Formula, Space group, System, Theory, Remark, Calculated electronic band gap [eV], experimental value
Pd4C, Pm-3m, -, r2SCAN, -, 0.0, -
Hf3TiSSe7, -, "two-dimensional crystal, +4% in-plane biaxial strain", PBEsol, -, 0.4, -
SnMgS2, No. 99, -, rev-vdW-DF2, -, 0.6, -
zinc-blende germanium carbide, -, under biaxial strain of -1% in the (001) plane, HSE06@PBE, -, 2.3, -
CoNi3Si8, No. 65, "+4.5% shear, axes [100] and [001]", PBEsol, -, 0.0, -
Nb2AlC MAX phase, No. 194, under biaxial strain of -0.8% in the (11-20) plane, PBEsol, -, 0.0, "unstrained Nb2AlC (MAX phase, P63/mmc): band gap 0 eV (a metal, no gap)"
InGa7Se4S4, No. 8, uniaxial strain ∥ [010]: +1%, HSE06@PBE, -, 1.7, -
CsAgP2S6, No. 44, -, mBJ, -, 1.7, -
LiAuMoCl6, No. 146, -, LDA, -, 0.0, -
Ga3PAs2, No. 44, -, PBE0@PBE, -, 2.4, -
ScLuAl2O6, No. 51, under an applied pressure of 6 GPa, PBE, -, 3.8, -
Ga2SeS, No. 186, under biaxial strain of -1% in the (0001) plane, r²SCAN+D3(BJ), -, 1.8, -
Na3LiS4, No. 187, -, GW (G0W0 from PBE), -, 2.8, -
Sn2Te3S, R-3m, on the lattice of Sn2Se3S, HSE06, -, 0.0, -
Si7Ge, No. 215, -, GW (G0W0 from PBE), -, 0.9, -
PbGe, P3m1, on the lattice of SnGe, LDA, -, 0.0, -
Ta2Zr4CN5, P3m1, on the lattice of Ta2Mo4CN5, r2SCAN, -, 0.0, -
Ca2MgPbGe2, No. 115, under biaxial strain of -1.2% in the (110) plane, r2SCAN, -, 0.0, -
SbNbO4, No. 65, -, HSEsol, -, 1.1, SbNbO4 (Pna21): band gap 3.1 eV (powder)
strontium zirconate, No. 38, -, HSE06, -, 5.0, -
BiSbSe2Te, R3m, -, GW (G0W0 from PBE), -, 0.4, "BiSbSe2Te (alloy, R-3m): band gap 0.26 eV (5 K, onset of infrared transmittance)"
TiIn, No. 123, -, WC, -, 0.0, -
In2Ga3AlAs6, No. 156, under biaxial strain of +1% in the (0001) plane, PBE, doubtful: so small a gap may close between the k-points, 0.1, -
potassium tetrafluorochlorate, No. 140, -, HSE06@PBE, -, 5.5, -